Simulation summary

AlSbAs$_2$ [Cm, No. 8] | PET-OMAD-S (machine-learned potential) | ΔE$_f$ -0.09 eV atom⁻¹
ordered Zr$_{0.5}$Ti$_{2.5}$O [Imm2, No. 44] | DFT (PBEsol) (remark: doubtful: the cells may differ in a second way, such as a distortion that only some of them made, so their differences needn't come from the stated change) | ΔE$_f$ -1.49 eV atom⁻¹
LaWN$_3$ [Pm, No. 6] | LAK (remark: doubtful: it includes the strain energy of another functional's geometry) | ΔE$_f$ -1.17 eV atom⁻¹
Ga3SbS3 [Cm] | r2SCAN meta-GGA | ΔE$_f$ -0.59 eV atom⁻¹
Mo2Sn3Sb [Fmm2] | DFT (PBEsol) | ΔE$_f$ -0.06 eV atom⁻¹
SrMgAg$_2$In$_2$ [P$\bar{3}$m1, No. 164] | SG4 | ΔE$_f$ -0.27 eV atom⁻¹
Cd3SnS4 [I-42m] | mBEEF | ΔE$_f$ -0.58 eV atom⁻¹
Cs$_2$CdSnI$_6$ [Fm$\bar{3}$m, No. 225] | r2SCAN meta-GGA | ΔE$_f$ -1.23 eV atom⁻¹
A15 Mo$_3$Sn [Pm$\bar{3}$n, No. 223] | DFT (PBEsol) | ΔE$_f$ 0.01 eV atom⁻¹
HfRhCuSi$_2$ [I$\bar{4}$m2, No. 119] | rev-vdW-DF2 | ΔE$_f$ -0.63 eV atom⁻¹
InGa$_5$P$_6$ [Pmm2, No. 25] | DFT-LDA (remark: doubtful: it includes the strain energy of another functional's geometry) | ΔE$_f$ -0.35 eV atom⁻¹
PdNiSi$_2$ [Pmn2$_1$, No. 31] | MACE-MPA-0 (machine-learned potential) | ΔE$_f$ -0.49 eV atom⁻¹
AlSb [F$\bar{4}$3m, No. 216] | TM | ΔE$_f$ -0.04 eV atom⁻¹ [experiment: formation enthalpy -0.261 eV per atom]
hexagonal Ti4AuInN2 [P-6m2, hexagonal] | DFT (PBEsol) | ΔE$_f$ -1.23 eV atom⁻¹
Li$_2$BaCaAs$_2$ [P$\bar{3}$m1, No. 164] | vdW-DF3-opt2 | ΔE$_f$ -1.09 eV atom⁻¹
Sc$_2$AuCu [Fm$\bar{3}$m, No. 225] | r2SCAN meta-GGA | ΔE$_f$ -0.59 eV atom⁻¹
Rb$_2$H$_2$S [C2/c, No. 15] | r2SCAN meta-GGA | ΔE$_f$ -0.75 eV atom⁻¹
TaWMoP$_3$ [R3, No. 146] | MS-PBEl (remark: doubtful: it includes the strain energy of another functional's geometry) | ΔE$_f$ -0.59 eV atom⁻¹
Mg2CdPd3Zn2 [Immm] | HSE06 hybrid DFT | ΔE$_f$ -0.63 eV atom⁻¹
IrLiIn$_2$ [Fm$\bar{3}$m, No. 225] | TPSS | ΔE$_f$ -0.31 eV atom⁻¹
Pt$_4$Ag$_3$ [I4/mmm, No. 139] | DFT-LDA (remark: doubtful: it includes the strain energy of another functional's geometry) | ΔE$_f$ 0.05 eV atom⁻¹
Sc$_2$AuIn [P4/mmm, No. 123] | r²SCAN+SOC | ΔE$_f$ -0.73 eV atom⁻¹
PbHgSTe [Pmm2, No. 25] | DFT-LDA | ΔE$_f$ -0.18 eV atom⁻¹
CsRbSn$_2$Br$_6$ [R32, No. 155] | DFT-LDA | ΔE$_f$ -1.59 eV atom⁻¹